Formula; Symmetry; System; Theory; Remark; Result; experiment
TaVMoRu; P4mm; -; r2SCAN+SOC; doubtful: the average over energy may be far from the value at the Fermi level itself, and can even change the other way; density of electronic states g(E) within roughly 0.4 eV on either side of the Fermi level 0.530 states/eV per atom; -
Ti3MoRh; Cmcm; -; PET-MAD-S 1.6 (machine-learned potential); -; compression modulus 147 GPa; -
zinc-blende CdSe; F-43m; -; DFT (LDA); -; average volume per atom 27.5 Å³ per atom; CdSe (P63mc): volume = 28.05 Å³/atom (diffraction)
In2Al5P2As5; Cm; neutral phosphorus on the arsenic site (site 3 of 5), 42-atom supercell, elemental reference states; DFT (LDA); doubtful: it includes the strain energy of another functional's geometry; E_f -0.12 eV; -